Benchmark for orthorhombic PrFeO3

Volume: calculated: r2SCAN+U 12.09 Å³/atom; PBE+U 12.33 Å³/atom; HSE06 12 Å³/atom | measured: 11.90 Å³/atom (diffraction)
Formation energy: calculated: r2SCAN+U -2.783 eV/atom; PBE+U -2.808 eV/atom; HSE06 -2.668 eV/atom | measured: -1365 kJ/mol, or -2.829 eV/atom (formation enthalpy, compiled experimental thermochemistry)
Density: calculated: HSE06 6.78 g/cm³; r2SCAN+U 6.72 g/cm³ | measured: 6.82 g/cm³ (single crystal, X-ray density, X-ray diffraction)